Computed values

[DFT (r2SCAN)] Y-Sc-In compound YSc2In3 in P4/mmm: crystal density = 6.114 g/cm3, ⟨dNN⟩ = 3.108 angstrom, lattice parameter along the a axis = 3.621 angstrom, c-axis lattice parameter = 10.84 angstrom, average nearest-neighbor distance at the 14-coordinate Y site = 3.419 angstrom
[DFT (r2SCAN)] NaSr2AcTeSe3 in Pm: heat of formation = -2.09 eV atom⁻¹
[DFT (r2SCAN)] SnSi6C in P3m1: lowest optical-branch frequency at the BZ center (negative for an imaginary mode) = 54.05 1/cm
[rVV10] rock-salt lead(II) selenide: mean atomic volume = 30.4 Å^3/atom [experimental value: volume 28.71 Å³/atom (diffraction)]
[hybrid DFT (HSE06)] Ti-V-Ru compound TiV2Ru in F-43m, at 9 GPa: lowest optical-branch frequency at the BZ center (negative for an imaginary mode) = 227.3 1/cm
[PET-MAD-S 1.6 (machine-learned potential)] hafnium zirconium tungsten nitride Hf2ZrWN4 in Pmm2 (remark: without LO-TO splitting): top zone-centre optical mode = 662 1/cm
[MACE-MPA-0 (machine-learned potential)] Rb2MoI4Br2 in I4/mmm (remark: doubtful: it relaxed to a cell whose proportions differ from the given one's by over 8%; without LO-TO splitting): top zone-centre optical mode = 184 1/cm
[OFR2] Ni-Au-In compound Ni3AuIn8 in Pm-3m: heat of formation = -0.22 eV atom⁻¹
[PBEsol+DMFT] Mn-Fe compound MnFe in Cmmm: largest screened d-shell local moment in the paramagnetic phase = 0.763 μB, largest equal-time local magnetic moment of any d shell = 2.194 μB, quasiparticle mass enhancement = 1.938
[r²SCAN+D3(BJ)] Rb-Ca-Mg-Bi compound Rb2CaMgBi2 in P-4m2 (remark: without LO-TO splitting): top zone-centre optical mode = 211 1/cm
[DFT-PBEsol] zinc-blende boron phosphide in F-43m, (110) in-plane biaxial strain of -3%: lowest optical-branch frequency at the BZ center (negative for an imaginary mode) = 833.9 1/cm, isotropic average of the lattice thermal conductivity tensor at 300 K = 639.0 W/mK, mean κ_lat of the monoisotopic crystal at T = 300 K = 738.3 W/mK [experimental value: unstrained BP (cubic, F-43m): thermal conductivity 500 W/(m K) (298 K)]
[DFT (r2SCAN)] Ag2GaBTe4 in I-4: elastic-constant Debye temperature TD = 203.1 K
[vdW-DF3-opt1] LaVO4 in I41/a, at 1.5 GPa: mean atomic volume = 13.2 Å^3/atom [experimental value: LaVO4 (P21/c) at ambient pressure: volume 13.91 Å³/atom (diffraction)]
[hybrid DFT (HSE06)] strontium platinum arsenide SrPtAs2 in P2/m: DOS within ~0.2 eV of EF = 0.081 states/eV per atom, Hill-averaged shear modulus GH = 31.88 GPa, modulus of elasticity (Hill average) = 81.89 GPa, Poisson's ratio (Hill) = 0.284, longitudinal wave velocity of the polycrystalline aggregate = 3.733 km/s, aggregate shear-wave velocity VS = 2.049 km/s
[hybrid DFT (HSE06)] ordered Cd0.25Zn0.75S0.75Te0.25 in P3m1, +1.5% axial strain in the [1-100] direction: mean strain normal to the load axis = -0.436 %
[DFT-PBEsol] CsVOBr3Cl in P1: mean atomic volume = 29.9 Å^3/atom
[DFT (r2SCAN)] barium ruthenium lead oxide BaRuPb2O6 in R-3: lowest optical-branch frequency at the BZ center (negative for an imaginary mode) = 70.65 1/cm
[r²SCAN+rVV10] K3HCl2 in P-3m1, on the lattice of Rb3HCl2: calculated minimum vertical band gap = 4.205 eV
[DFT-PBEsol] Cd4SSe3 in R3m, -2% biaxial strain in the (0001) plane: E(ε) − E(0) = 6.105 meV atom⁻¹, direction-averaged in-plane stress σip (positive for tension) = -1.815 GPa
[DFT-PBEsol] B3Al2P4As in R3m: heat of formation = -0.16 eV atom⁻¹
[DFT (r2SCAN)] cesium bismuth oxide Cs2Bi2O5 in P1, -0.75% axial strain in the [100] direction: mean atomic volume = 22.8 Å^3/atom
[HSE03+SOC] ordered Sr0.5Ca0.5ZrO3 in Imm2, using the SrCaTi2O6 cell parameters (remark: without LO-TO splitting): top zone-centre optical mode = 954 1/cm
[DFT-PBEsol] Ti2TaGe2Si4 in C222: heat of formation = -0.57 eV atom⁻¹
[DFT (r2SCAN)] ordered SrAl0.5In1.5 in Cm: calculated band gap = 0.00 eV
[AM05] hafnium platinum boride HfPt3B in Pm-3m: mean atomic volume = 14.9 Å^3/atom
[hybrid DFT (HSE06)] tin cobalt germanide SnCoGe in F-43m (remark: doubtful): Fermi velocity averaged over the Fermi surface = 8.008 10⁵ m/s
[DFT-PBEsol] AcBr2I in Cmcm: mean atomic volume = 32.9 Å^3/atom
[revTPSS] sodium manganese hydride Na3MnH6 in R-3 (remark: doubtful: it includes the strain energy of another functional's geometry): heat of formation = -0.12 eV atom⁻¹
[DFT-PBEsol] PtAu2Zn3 in P4/mmm, on the lattice of NiAu2Zn3 (remark: without LO-TO splitting): top zone-centre optical mode = 210 1/cm
[r²SCAN+D3(BJ)] SbScSe2Te in Cm: heat of formation = -1.02 eV atom⁻¹
[MN15-L] TiSi3C4 in R3m, at 8 GPa: calculated minimum vertical band gap = 1.873 eV
[DFT-PBEsol] cadmium mercury manganese sulfide Cd2HgMnS4 in R3m (remark: not the ground state): crystal density = 5.293 g/cm3, ⟨dNN⟩ = 2.466 angstrom, lattice parameter along the a axis = 4.080 angstrom, c-axis lattice parameter = 39.73 angstrom, average nearest-neighbor distance at the 4-coordinate Mn site = 2.418 angstrom